Task: estimate the r2SCAN meta-GGA result for Fe2GaC (P-6m2) (biaxially strained by -3% in the (10-10) plane).
Answer: volume 10 Å³ per atom

Q: What does PET-OMat-S (machine-learned potential) give for Ti3Rh (Cmcm)?
A: The volume is 16 Å³ per atom.

Q: What does HSE06 hybrid DFT give for Pt8Ni (I4/mmm) (remark: doubtful)?
A: The volume is 15 Å³ per atom.

Q: What does CHGNet 0.3.0 (machine-learned potential) give for Fe3CoMn2 (C2/m)?
A: The volume is 11 Å³ per atom.

Q: What does PET-OMat-S (machine-learned potential) give for CuGaSiSe4 (Aem2)?
A: The volume is 24 Å³ per atom.

Q: What does DFT (PBEsol) give for HfTiCSi (Pm) (+1% biaxial strain in the (100) plane)?
A: The volume is 14 Å³ per atom.

Task: estimate the PBEsol+D3(BJ) result for Cs2CeCl6 (P-3m1).
Answer: volume 30 Å³ per atom
In the lab, it shows a volume of 32.48 Å³/atom (diffraction).

Task: estimate the DFT (PBEsol) result for Yb2Eu2Bi2O (I4/mmm) (biaxially strained by +3% in the (001) plane).
Answer: volume 27 Å³ per atom

Q: What does HSE06+D3 give for C16H11N3 (P-1) (external pressure of 2 GPa)?
A: The volume is 9 Å³ per atom.
As measured, C16H11N3 (P-1) at ambient pressure has a volume of 9.89 Å³/atom (293 K, diffraction).

Q: What does HSE06 hybrid DFT give for Mg4CdHgS6 (P2/m)?
A: The volume is 19 Å³ per atom.

Q: What does rMS-RPBEl give for Mg2In6N (Fm-3m)?
A: The volume is 24 Å³ per atom.

Task: estimate the MACE-MPA-0 (machine-learned potential) result for ordered W0.75Mo0.25Ge0.5Si1.5 (Pm) (uniaxially strained by +2% along [010]).
Answer: volume 14 Å³ per atom

Task: estimate the PET-OMat-S (machine-learned potential) result for Mg2ScAg (I4/mmm).
Answer: volume 21 Å³ per atom

Task: estimate the DFT-LDA result for chalcopyrite cadmium germanium phosphide (I-42d).
Answer: volume 22 Å³ per atom
In the lab, it shows a volume of 22.15 Å³/atom (diffraction).

Q: What does rev-vdW-DF2 give for ZnAs2F12 (P-1) (external pressure of 3 GPa)?
A: The volume is 11 Å³ per atom.

Task: estimate the r2SCAN meta-GGA result for Pt3Pd4Cu (I4/mmm) (external pressure of 15 GPa).
Answer: volume 14 Å³ per atom

Task: estimate the DFT (PBEsol) result for B2AsSb (R3m).
Answer: volume 16 Å³ per atom

Q: What does r2SCAN meta-GGA give for Ti3Cu4 (I4/mmm)?
A: The volume is 14 Å³ per atom.
As measured, Ti3Cu4 (I4/mmm) has a volume of 13.86 Å³/atom (diffraction).

Q: What does DFT (PBEsol) give for wurtzite-stannite MgCu2SiS4 (biaxially strained by -1% in the (001) plane)?
A: The volume is 18 Å³ per atom.
In experiments on unstrained MgCu2SiS4 (Pmn21), the volume is 18.83 Å³/atom (293 K, diffraction).

Q: What does SevenNet-l3i5 (machine-learned potential) give for LiIn7 (Fm-3m)?
A: The volume is 26 Å³ per atom.

Q: What does r2SCAN+rVV10 give for SnC (tin carbide) (P63/mmc)?
A: The volume is 21 Å³ per atom.

Q: What does r2SCAN+rVV10 give for C5FeTe5 (C2/c)?
A: The volume is 28 Å³ per atom.

Q: What does r2SCAN meta-GGA give for B2 TaRu (external pressure of 1.5 GPa)?
A: The volume is 16 Å³ per atom.
As measured, TaRu (Pm-3m) at ambient pressure has a volume of 16.19 Å³/atom (diffraction).

Q: What does rev-vdW-DF2 give for AuS (gold monosulfide) (P63/mmc)?
A: The volume is 19 Å³ per atom.

Task: estimate the HSE06 hybrid DFT result for K2Cd2STeSe (Cm) (biaxially strained by +0.75% in the (001) plane).
Answer: volume 33 Å³ per atom

Q: What does HSE06 hybrid DFT give for Zr5MnRh4 (P4/mmm)?
A: The volume is 17 Å³ per atom.

Q: What does r2SCAN+D3(BJ) give for Te2PtS6 (C2/m) (uniaxially strained by +0.75% along [010])?
A: The volume is 24 Å³ per atom.

Q: What does GFN1-xTB (tight binding) give for ZrPd8 (I4/mmm) (external pressure of 4 GPa)?
A: The volume is 16 Å³ per atom.

Task: estimate the optB88-vdW result for ordered MoTiS1.5Te2.5 (P3m1).
Answer: volume 24 Å³ per atom

Task: estimate the CHGNet 0.3.0 (machine-learned potential) result for CrPd6In (P4/mmm) (uniaxially strained by +0.5% along [100]).
Answer: volume 16 Å³ per atom

Q: What does r2SCAN+D3(BJ) give for C22H10Cl4N2 (P-1) (external pressure of 4 GPa)?
A: The volume is 10 Å³ per atom.
As measured, C22H10Cl4N2 (P-1) at ambient pressure has a volume of 12.57 Å³/atom (174 K, diffraction).

Task: estimate the HSE06 hybrid DFT result for Y2ScAlN4 (Pmm2).
Answer: volume 12 Å³ per atom